Computed values

DFT (r2SCAN) gives ErRh2Cd (Fm-3m) an average volume per atom of 17.5 Å^3/atom.
DFT (r2SCAN) predicts that potassium neodymium telluride (K5Nd2Te3) (R-3m) has an average volume per atom of 50.9 Å^3/atom.
DFT (r2SCAN) gives CePd3Al5 intermetallic (Cmcm) an average volume per atom of 18.4 Å^3/atom.
DFT (r2SCAN) predicts that nickel mercury sulfide (Ni3Hg2S2) (I213) has an average volume per atom of 16.6 Å^3/atom.
When FeVO4 (Cmcm) is measured, the volume is 11.86 Å³/atom (diffraction). r2SCAN+U gives iron vanadium oxide (FeVO4) (Cc) an average volume per atom of 10.4 Å^3/atom.
DFT (PBE) predicts that NaGeN (P63mc) has an average volume per atom of 14.6 Å^3/atom.
When Fe3O4 (Fd-3m) is measured, the volume is 10.51 Å³/atom (14 K, diffraction). r2SCAN+U predicts that iron oxide (Fe3O4) (Imma) has an average volume per atom of 10.8 Å^3/atom.
r2SCAN+rVV10 predicts that rubidium lithium chloride (Rb2LiCl3) (Cmcm) has an average volume per atom of 27.3 Å^3/atom.